Computed values

We ran HSE06 hybrid DFT on HfTiSi₂O₈ (space group Imm2) and found that its calculated VBM–CBM gap is 3.7 eV.
When MnSe₂O₅ (space group C2/c) is calculated with r2SCAN meta-GGA, the volume per atom is 14 Å3/atom. In experiments on MnSe2O5 (Pbcn), the volume is 14.21 Å³/atom (diffraction).
When InGaB₄As₆ (space group Cm) is calculated with r2SCAN meta-GGA, the volume per atom is 17 Å3/atom.
We ran rSCAN on a neutral vacancy on the P sublattice (V(P)) in Ge₃P₄ (space group P4̄3m) (28-atom cell, Ge-rich) (remark: doubtful: it includes the strain energy of another functional's geometry) and found that its ΔEf is 1.9 eV.